DFT results

PtNiCuAl<sub>3</sub> [P3m1, #156], +2.4% strain along the [1-100] axis, no transverse cell relaxation | PBEsol | average DOS within approximately ±0.2 eV of the Fermi level 0.252 states/eV per atom | polarization-averaged intraband plasma energy 5.897 eV | product of resistivity and electron mean free path, averaged over directions 12.48 10⁻¹⁶ Ω m² | uniaxial stress σ (positive in tension) 5.918 GPa
Hg<sub>3</sub>Zn<sub>2</sub>Al [Cmmm, #65] | PBEsol | E<sub>form</sub> 0.12 eV/atom
Mg<sub>3</sub>N<sub>2</sub> [R-3c, #167] | HSE06 | calculated lowest direct band-gap energy E<sub>dir</sub> 2.293 eV [experimental value: Mg3N2 (Ia-3): band gap 2.8 eV]
ZrNbRe2 [P4/mmm] | LDA | average DOS within approximately ±0.2 eV of the Fermi level 0.585 states/eV per atom | avg. Fermi velocity v<sub>F</sub> 5.594 10⁵ m/s
Au<sub>3</sub>Ag<sub>2</sub> [C2/m, #12], at 4 GPa | HSE06 | atomic volume 17.1 Å3/atom
ZrIrP [P-62m, #189] | PET-MAD-S 1.6 (machine-learned potential) | polycrystalline shear modulus in the Voigt-Reuss-Hill approximation 84.23 GPa | Young's modulus (Voigt–Reuss–Hill average) 220.9 GPa | C<sub>11</sub> 325.7 GPa | C<sub>12</sub> 141.8 GPa | C<sub>13</sub> 135.6 GPa | C<sub>33</sub> 281.5 GPa
Cd<sub>3</sub>Al<sub>3</sub>Sb<sub>2</sub>AsSe<sub>3</sub> [Cm, #8] | PBEsol (remark: doubtful) | average high-frequency dielectric constant 9.450 | static refractive index n(0) averaged over directions 3.074
Lu<sub>2</sub>Ge<sub>2</sub>O<sub>7</sub> [C2/m, #12] | PBEsol (remark: without LO-TO splitting) | highest-frequency Γ mode without LO–TO splitting 953 1/cm
tellurobismuthite (Bi<sub>2</sub>Te<sub>3</sub>), uniaxial strain ε = -3% along [11-20] | r²SCAN+D3(BJ) (remark: without LO-TO splitting) | highest-frequency Γ mode without LO–TO splitting 149 1/cm [experimental value: unstrained Bi2Te3 (rhombohedral, R-3m): highest zone-centre phonon 133 cm⁻¹ (300 K, Raman)]
CuCdGaS3 [Cm], +3% biaxial strain in the (001) plane | PET-OMAD-S (machine-learned potential) (remark: without LO-TO splitting) | highest-frequency Γ mode without LO–TO splitting 355 1/cm
ordered RbCuTe<sub>0.5</sub>Se<sub>0.5</sub> [Amm2, #38] | r²SCAN+D3(BJ) | hole effective mass m<sub>h</sub>* harmonically averaged over directions 0.542 m_0
HfAuGa [F-43m, #216] | rSCAN | hole effective mass m<sub>h</sub>* harmonically averaged over directions 0.681 m_0